Calculated properties

formula; space group; system; method; remark; result; experiment
zinc-blende AlSb; -; P = 1.5 GPa; PET-OMat-S (machine-learned potential); without LO-TO splitting; top zone-centre optical mode 315 cm-1; AlSb (F-43m) at ambient pressure: highest zone-centre phonon 319 cm⁻¹ (infrared reststrahlen reflectivity)
GaInSe2; R3m; under biaxial strain of -2.4% in the (0001) plane; LDA; -; softest optical mode frequency at q = 0 (negative if unstable) 47.46 cm-1; -
MoSSe; -; 2D sheet; r²SCAN; -; computed smallest valence-to-conduction band gap at the same k-point 1.648 eV; -
CuAu-ordered GaInP2; P-4m2; -; B3LYP; -; computed smallest valence-to-conduction band gap at the same k-point 1.875 eV; GaInP2 (alloy, F-43m): band gap 1.9 eV (295 K)
Al4CoCu3; P3m1; -; GGA-PBE; -; volume per atom 13.6 Å3/atom; -
AlAs3Ga2; Imm2; ε_[010] = +0.8%, uniaxial; HSE06@PBE; -; computed smallest valence-to-conduction band gap at the same k-point 1.317 eV; -
AuPt; P4/mmm; -; LDA; -; computed bandgap energy 0.00 eV; Au0.5Pt0.5 (alloy): band gap 0 eV (metallic, no gap)
MnNiF4; Cmmm; -; PET-OMat-S (machine-learned potential); -; volume per atom 12.6 Å3/atom; -